Crystal & Symmetry & Method & Result & measured \\
\hline
CoTeO₃ (cobalt(II) tellurite) & Pnma, orthorhombic & r2SCAN+rVV10 & magnetic moment 0.0 μB/atom & - \\
ilmenite-type MnGeO3 & R-3 & spin-polarised G0W0@r2SCAN & margin from the conduction edge up to the lowest empty d level by G0W0 from r2SCAN 2.32 eV & - \\
double perovskite LiLa₂SbO₆ & - & DFT-HSE06 & volume 13 Å³/atom & volume = 12.81 Å³/atom (diffraction) \\
Be3SeBr4 & I212121 & DFT-PBE & density 3.27 g/cm³; energy above competing phases 32 meV/atom; cohesive energy 3.37 eV/atom & - \\